Computed values

- MnNb5 in P4/mmm, (101) slab, 9.1 Å thick: GGA-PBEsol workfunction 3.67 eV
- TiCl3 in C2/c, free-standing 2D crystal, 1 layer thick: DFT-LDA (remark: doubtful) workfunction 5.12 eV
- Ti2Ba3O6 in I4/mmm, (101) slab, 7.8 Å thick: HSEsol workfunction 2.18 eV
- TaVMo, (100) film, about 8 Å thick (on the ordered crystal's own axes), with Ti for the outermost V: r²SCAN workfunction 3.76 eV
- VMoC2 in P-3m1, (10-10) slab, 12.4 Å thick: DFT-LDA workfunction 4.85 eV
- CuY2Te, slab model of the (010) surface, thickness ≈ 11 Å, indices referred to the ordered cell, Se substituted for the outermost Te: r²SCAN workfunction 3.16 eV
- In2ZnSc in Cmcm, (001) slab, 12.4 Å thick: mBEEF workfunction 4.07 eV
- VW, (100) film, about 8 Å thick, with Ta for the outermost V: BEEF-vdW workfunction 4.29 eV
- AuPd2Ba in R-3m, (10-10) slab, 8.0 Å thick: r²SCAN workfunction 3.61 eV
- Cu2NiRu in R3m, (11-20) slab, 5.1 Å thick: HSE03 (remark: doubtful: the cells may be in different spin or electronic states, so their differences needn't come from the stated change) workfunction 4.28 eV
- monoclinic VTe2 in C2/m, free-standing 2D crystal, 2-layer: HSE06+D3(BJ) (remark: doubtful) workfunction 4.95 eV; vs measured: VTe2 (P-3m1): work function = 4.7 eV (film, 1 layer, (001) face, 300 K, synchrotron photoemission)
- hcp Au in P63/mmc, (11-20) surface, 7.1 Å film: GGA-PBEsol (remark: doubtful) workfunction 5.09 eV; vs measured: Au (phase not stated): work function = 5.1 eV (typical value, very clean surface)
- NiZrSi in P4/nmm, (001) slab, 12.7 Å thick: r2SCAN+rVV10 workfunction 3.07 eV
- Ag2LaSrGe2 in P-3m1, (11-20) slab, 4.5 Å thick: EV93 workfunction 2.76 eV
- Y2CaO2 in I4/mmm, (100) slab, 5.8 Å thick: HSE workfunction 2.44 eV
- AlNi2V in P4/mmm, (110) slab, 5.6 Å thick: GGA-PBEsol workfunction 4.65 eV